Computed values

| Formula | Space group | Case | Method | Remark | Result | experiment |
|---|---|---|---|---|---|---|
| CTe₂ | Pbcn | (001) biaxial strain, ε = +1.6% | HSE06+D3 | - | unit-cell edge length a 6.734 Å; unit-cell edge length b 8.708 Å; lattice parameter c 8.071 Å; theoretical density 3.750 g cm⁻³; average nearest-neighbor distance 1.895 Å; shortest bond length from C to its first coordination sphere 1.895 Å | - |
| Sr₂HfTiO₆ | Fm3̄m | at 10 gigapascals | r2SCAN | - | unit-cell edge length a 7.886 Å; theoretical density 6.740 g cm⁻³; average nearest-neighbor distance 2.106 Å; average Ti-site bond length (6 nearest neighbors) 1.923 Å | - |
| H₆VO₃F₃ | R3m | at 3 gigapascals | PBEsol | - | unit-cell edge length a 7.102 Å; lattice parameter c 7.436 Å; theoretical density 2.484 g cm⁻³; average nearest-neighbor distance 1.195 Å; shortest bond length from H to its first coordination sphere 1.010 Å; maximum distance from H to its first-shell neighbors 1.010 Å | - |
| BaSrO₄ | C2/m | - | PBEsol | - | unit-cell edge length a 6.542 Å; unit-cell edge length b 5.133 Å; theoretical density 5.183 g cm⁻³; average nearest-neighbor distance 1.840 Å; angle between the a and c axes of the conventional cell 91.78 deg | - |
| Mg₃TiRh₄ | P4/mmm | +1.2% uniaxial deformation along [001] | r2SCAN | - | unit-cell edge length a 4.319 Å; lattice parameter c 6.283 Å; theoretical density 7.542 g cm⁻³; average nearest-neighbor distance 2.657 Å; shortest bond length from Mg to its first coordination sphere 2.643 Å; maximum distance from Mg to its first-shell neighbors 2.699 Å | - |
| MnPtNi₂N | P4/mmm | parallel magnetic moments | PBEsol | - | unit-cell edge length a 3.769 Å; lattice parameter c 3.827 Å; theoretical density 11.65 g cm⁻³; average nearest-neighbor distance 2.047 Å | - |
| C₃₄H₃₀N₄S₂ | P1̄ | at 2 gigapascals | r2SCAN+D3(BJ) | - | unit-cell edge length a 4.211 Å; unit-cell edge length b 8.852 Å; lattice parameter c 16.58 Å; theoretical density 1.554 g cm⁻³; average nearest-neighbor distance 1.173 Å; shortest bond length from H to its first coordination sphere 1.078 Å | - |
| HfZr₅C₃N₃ | Cm | (001) biaxial strain, ε = -3.6% | r2SCAN | - | unit-cell edge length a 11.96 Å; unit-cell edge length b 3.112 Å; lattice parameter c 8.046 Å; theoretical density 8.286 g cm⁻³; average nearest-neighbor distance 2.231 Å; shortest bond length from C to its first coordination sphere 2.216 Å | - |
| HfCuIn | P6̄2m | (0001) biaxial strain, ε = +0.5% | r2SCAN | - | unit-cell edge length a 6.838 Å; lattice parameter c 4.011 Å; theoretical density 10.94 g cm⁻³; average nearest-neighbor distance 2.686 Å; shortest bond length from Hf to its first coordination sphere 2.863 Å; maximum distance from Hf to its first-shell neighbors 3.552 Å | - |
| C₁₂H₁₀CuN₁₂ | P1̄ | - | r2SCAN+D3(BJ) | - | unit-cell edge length a 6.249 Å; unit-cell edge length b 7.074 Å; lattice parameter c 9.211 Å; theoretical density 1.768 g cm⁻³; average nearest-neighbor distance 1.168 Å | - |
| NiPtCu₆ | P4/mmm | - | r2SCAN | - | unit-cell edge length a 5.142 Å; lattice parameter c 3.599 Å; theoretical density 11.09 g cm⁻³; average nearest-neighbor distance 2.519 Å | - |
| MnFe₂Ni | P4/mmm | - | PBEsol | doubtful | unit-cell edge length a 2.442 Å; lattice parameter c 7.042 Å; theoretical density 8.912 g cm⁻³; average nearest-neighbor distance 2.442 Å | - |
| C₆H₆N₄O₂ | P1̄ | (001) biaxial strain, ε = -1.5% | HSE06+D3 | - | unit-cell edge length a 4.944 Å; unit-cell edge length b 6.934 Å; lattice parameter c 10.20 Å; theoretical density 1.687 g cm⁻³; average nearest-neighbor distance 1.150 Å; shortest bond length from N to its first coordination sphere 1.011 Å | C6H6N4O2 (P-1): a = 5.025, b = 7.098, c = 10.12 Å (single crystal, 153 K, single-crystal diffraction, on the paper's own axes) |
| TaNb₂Cr₂N₅ | Imm2 | at 15 gigapascals | r2SCAN | - | unit-cell edge length a 2.997 Å; unit-cell edge length b 4.217 Å; lattice parameter c 15.22 Å; theoretical density 9.340 g cm⁻³; average nearest-neighbor distance 2.092 Å; shortest bond length from Cr to its first coordination sphere 2.062 Å | - |
| MgZn2 | C2/c | +1.5% biaxial strain in the (001) plane | r2SCAN | doubtful: two programs disagree under PBEsol | unit-cell edge length a 8.602 Å; lattice parameter c 5.745 Å; average nearest-neighbor distance 2.724 Å | - |
| Ca₂SnZnO₄ | P2/m | at 16 gigapascals | r2SCAN | - | unit-cell edge length a 5.778 Å; unit-cell edge length b 3.284 Å; lattice parameter c 5.462 Å; theoretical density 5.569 g cm⁻³; average nearest-neighbor distance 2.215 Å; average Ca-site bond length (6 nearest neighbors) 2.320 Å | - |
| Sr₂LaTaO₆ | C2/m | (001) biaxial strain, ε = -2% | HSE06 | - | unit-cell edge length a 9.996 Å; unit-cell edge length b 5.857 Å; lattice parameter c 6.034 Å; theoretical density 6.615 g cm⁻³; average nearest-neighbor distance 2.134 Å; shortest bond length from La to its first coordination sphere 2.359 Å | - |
| 1T-NbSe₂ | - | - | r2SCAN+D3(BJ) | - | unit-cell edge length a 3.482 Å; lattice parameter c 6.241 Å; theoretical density 6.356 g cm⁻³; average nearest-neighbor distance 2.598 Å; shortest bond length from Nb to its first coordination sphere 2.598 Å; maximum distance from Nb to its first-shell neighbors 2.598 Å | a = 3.53, c = 6.29 Å (CdI2 type, listed with 1050 C); NbSe2 (P63/mmc): density 6.3 g/cm³ |
| Ta12RhAuSb2 | Pmm2 | +1.6% biaxial strain in the (001) plane | r2SCAN | - | unit-cell edge length a 5.310 Å; unit-cell edge length b 5.311 Å; lattice parameter c 10.36 Å; theoretical density 15.43 g cm⁻³; average nearest-neighbor distance 2.678 Å; shortest bond length from Ta to its first coordination sphere 2.484 Å | - |
| C₄H₄Cl₂ | P1̄ | at 1.5 gigapascals | HSE06+D3 | - | unit-cell edge length a 3.950 Å; unit-cell edge length b 5.336 Å; lattice parameter c 11.65 Å; theoretical density 1.677 g cm⁻³; average nearest-neighbor distance 1.207 Å; shortest bond length from H to its first coordination sphere 1.080 Å | - |
| Ti6W5Al | Immm | -1.5% uniaxial strain along [100] | r2SCAN | - | unit-cell edge length a 4.479 Å; unit-cell edge length b 6.364 Å; lattice parameter c 13.42 Å; theoretical density 10.71 g cm⁻³; average nearest-neighbor distance 2.689 Å; shortest bond length from Al to its first coordination sphere 2.789 Å | - |
| GdScO₃ | P6₃/mmc | - | PBEsol | - | unit-cell edge length a 3.593 Å; lattice parameter c 12.23 Å; theoretical density 6.076 g cm⁻³; average nearest-neighbor distance 2.102 Å | GdScO3 (perovskite, Pnma): density 6.638 g/cm³ (from unit-cell volume) |
| Ti₅WCo₄ | P4/mmm | - | r2SCAN | - | unit-cell edge length a 3.031 Å; lattice parameter c 14.73 Å; theoretical density 8.088 g cm⁻³; average nearest-neighbor distance 2.581 Å; shortest bond length from Ti to its first coordination sphere 2.539 Å; maximum distance from Ti to its first-shell neighbors 3.218 Å | - |
| Ag4Al3GaTe8 | Cm | - | r2SCAN | - | unit-cell edge length a 12.58 Å; unit-cell edge length b 8.861 Å; lattice parameter c 8.904 Å; theoretical density 5.364 g cm⁻³; average nearest-neighbor distance 2.617 Å; angle between the a and c axes of the conventional cell 90.13 deg | - |